Task: estimate the r2SCAN+U result for MnF3 [Cmmm].
Answer: total magnetic moment per atom 1.0 μB per atom

Task: estimate the r2SCAN+rVV10 result for BeScSiO5H [P2_1/c].
Answer: total magnetic moment per atom 0.0 μB per atom

Q: What does r2SCAN+U give for La2MnVO6 [P21/c]?
A: The total magnetic moment per atom is 0.0 μB per atom.

Q: What does PBE give for AgCs2F4 [Cmce]?
A: The total magnetic moment per atom is 0.1 μB per atom.
In experiments on it, the saturation moment per atom is 0.1143 μB (K2NiF4-type layered perovskite, powder, 5 K, field-magnetization scan).